Crystal & Symmetry & System & experimental value & Functional & Remark & Maximum zone-center phonon frequency (no LO-TO splitting) [cm^-1] \\
\hline
Pb3SnS4 & Amm2 & - & - & PBEsol & without LO-TO splitting & 249 \\
Ga2CuNiCo & P3m1 & - & - & r2SCAN & without LO-TO splitting & 299 \\
Zn3Cd2MgSe6 & P3m1 & on the lattice of MgCd2Zn3S6 & - & r2SCAN & without LO-TO splitting & 383 \\
ordered Hf0.75Ti0.25P & P3m1 & - & - & SevenNet-l3i5 (machine-learned potential) & without LO-TO splitting & 374 \\
SnNiNb & F-43m & at 4.5 GPa & - & LDA & without LO-TO splitting & 240 \\
MgMnNi4Au2N2 & I4/mmm & -1% biaxial strain in the (100) plane & - & PBEsol & not the ground state; without LO-TO splitting & 654 \\
CdS & P3121 & - & CdS (F-43m): highest zone-centre phonon = 246 cm⁻¹ (film, 4.1 nm, 100 K, in situ resonant Raman) & PBEsol & without LO-TO splitting & 295 \\
ordered CdSe0.125Te0.875 & P-4m2 & - & - & PET-OMat-S (machine-learned potential) & without LO-TO splitting & 156 \\
RuAl2 & I4/mmm & -1.5% uniaxial strain along [110] & - & GAM & without LO-TO splitting & 462 \\
Co2CaSi2 & I4/mmm & -1.2% biaxial strain in the (001) plane & - & PET-MAD-S 1.6 (machine-learned potential) & without LO-TO splitting & 403 \\
ordered Ga0.4Al0.6As0.4Sb0.6 & R3m & at 1.5 GPa & - & HSE12s & without LO-TO splitting & 358 \\
Y2Ti3MnAl4C2 & Fmmm & - & - & PBEsol & not the ground state; without LO-TO splitting & 668 \\